Simulation summary

| formula | symmetry | system | theory | remark | result | measured |
|---|---|---|---|---|---|---|
| monoclinic ordered MnS0.5Te0.5 | Cm, #8 | - | PET-OMat-S (machine-learned potential) | - | formation energy -0.27 eV/atom | - |
| Pt3Zn3Ga2 | Pm | - | GGA-PBE | - | mean distance from the Zn site to its first shell of neighbours 2.688 Å | - |
| trigonal NbMoCN | P3m1, #156 | +1% strain applied along the [1-100] axis | DFT-LDA | - | density of states within about 0.2 eV of the Fermi level 0.301 states/eV per atom | - |
| orthorhombic bismuth tantalate (BiTaO4) | Cmmm, #65 | - | PBE0@PBE | - | computed band gap 3.74 eV | BiTaO4 (phase not stated): band gap = 2.6 eV |
| Ca5ZnO6 | P-6m2 | +1.5% biaxial strain in the (0001) plane | r²SCAN | - | strain normal to the (0001) plane -0.771 % | - |
| hexagonal cesium bromide (CsBr) | P63/mmc, #194 | - | GGA-PBEsol | - | shear modulus (Hill average) 2.33 GPa; Young's modulus (Hill average) 6.47 GPa; energy relative to the CsCl type structure 40.84 meV/atom; Poisson's ratio (Hill average) 0.387 | CsBr (Pm-3m): shear modulus = 8.6 GPa, Young's modulus = 22.2 GPa (polycrystal, 300 K, Hill average computed from single-crystal elastic constants), Poisson's ratio = 0.27 (isotropic value compiled from measured elastic data) |
| cubic silver(I) chloride (AgCl) | F-43m, #216 | - | GGA-PBE | without LO-TO splitting | highest zone-center phonon frequency 121 cm-1 | AgCl (Fm-3m): highest zone-centre phonon = 105 cm⁻¹ (290 K, far-infrared reflection) |
| orthorhombic TaSiCSn | Pmm2, #25 | 5 GPa | GGA-PBE | - | volume 16.4 Å³/atom | - |